Calculated properties

We ran vdW-DF3-opt2 on Ag2KRbTe2 [P-3m1] and found that its average volume per atom is 32.4 Å3/atom. We ran GGA-PBEsol on BeCdZn2S4 [R3m] (-1.5% biaxial strain in the (0001) plane) and found that its average volume per atom is 18.8 Å3/atom. We ran CHGNet 0.3.0+D3(BJ) (machine-learned potential) on FeLa2KO6 [R-3] and found that its average volume per atom is 14.5 Å3/atom. When TaNbMoP3 [R3] is calculated with r²SCAN+SOC, the average volume per atom is 15.4 Å3/atom. We ran HSE06 on Mg4SSe3 [Pmmm] and found that its average volume per atom is 19.7 Å3/atom. When In2Al3N4Sb [R3m] is calculated with SevenNet-l3i5 (machine-learned potential) (remark: doubtful: it relaxed to a cell whose proportions differ from the given one's by over 8%), the average volume per atom is 15.4 Å3/atom. We ran SCAN on NiHf4Ge [I422] and found that its average volume per atom is 18.0 Å3/atom. When ZrPt2SSe5 [P3m1] is calculated with GFN1-xTB (tight binding) (remark: doubtful: it relaxed to a cell whose proportions differ from the given one's by over 8%), the average volume per atom is 19.8 Å3/atom. When BeBa3N2Se [P4/mmm] is calculated with r²SCAN, the average volume per atom is 25.7 Å3/atom. We ran GGA-PBEsol on InLaSi2 [P-3m1] and found that its average volume per atom is 22.9 Å3/atom. We ran GGA-PBEsol on CdNiRhSc [F-43m] and found that its average volume per atom is 15.4 Å3/atom. When Ge3Sn6C [R3m] (under 6 GPa pressure) is calculated with GGA-PBEsol, the average volume per atom is 24.8 Å3/atom. We ran vdW-DF-cx on Sn2S2SeTe [P3m1] (+0.5% uniaxial strain along [1-100]) and found that its average volume per atom is 25.8 Å3/atom. When Ba3GeO5 [P-43m] is calculated with r²SCAN+D3(BJ)-ATM, the average volume per atom is 19.0 Å3/atom. We ran LDA on Au2Sb [P63/mmc] and found that its average volume per atom is 20.8 Å3/atom. In experiments on unstrained CaF2 (Fm-3m), the volume is 13.59 Å³/atom (diffraction). When fluorite calcium fluoride (-2% uniaxial deformation along [110]) is calculated with GGA-PBEsol, the average volume per atom is 13.2 Å3/atom. We ran PET-MAD-S 1.6 (machine-learned potential) on MoGeP [P4/nmm] and found that its average volume per atom is 15.0 Å3/atom. We ran CAM-B3LYP on Sr3BaNa4As4 [P-43m] and found that its average volume per atom is 32.0 Å3/atom. We ran GGA-PBEsol on AlMo7 [P4/mmm] and found that its average volume per atom is 15.2 Å3/atom. We ran r²SCAN on BaPbSO6 [P312] and found that its average volume per atom is 14.7 Å3/atom. We ran optB88-vdW on CdSiN2 [I-42d] (+2.4% biaxial strain in the (001) plane) and found that its average volume per atom is 12.3 Å3/atom. We ran rSCAN on NaAuSe [F-43m] and found that its average volume per atom is 22.4 Å3/atom. In experiments on NbSe2Br2 (C2/m), the volume is 25.58 Å³/atom (293 K, diffraction). When NbSe2Br2 [C2/m] is calculated with r²SCAN+D3(BJ), the average volume per atom is 25.7 Å3/atom. When Nb4WTa [Cmmm] is calculated with r²SCAN, the average volume per atom is 17.6 Å3/atom. We ran HSE06 on Ta4N2PAs [P-6m2] and found that its average volume per atom is 13.5 Å3/atom. When NiSrTeO6 [P312] is calculated with HISS+SOC, the average volume per atom is 12.9 Å3/atom. When Y3AsSe2 [C2/m] is calculated with HSE12s, the average volume per atom is 24.0 Å3/atom. We ran HSE12s on Sn2CuSrSi [I4mm] and found that its average volume per atom is 23.3 Å3/atom. When Sn2Cd2AsP2Sb [C2] is calculated with B3LYP+SOC, the average volume per atom is 29.7 Å3/atom. We ran MS0 on RuPtO4 [Cmmm] and found that its average volume per atom is 10.7 Å3/atom. When CuSc3O6 [P-1] (under biaxial strain of +1.5% in the (010) plane) is calculated with GGA-PBEsol, the average volume per atom is 10.9 Å3/atom. We ran MACE-MPA-0+D3(BJ) (machine-learned potential) on AuNCO [Cmcm] and found that its average volume per atom is 15.5 Å3/atom.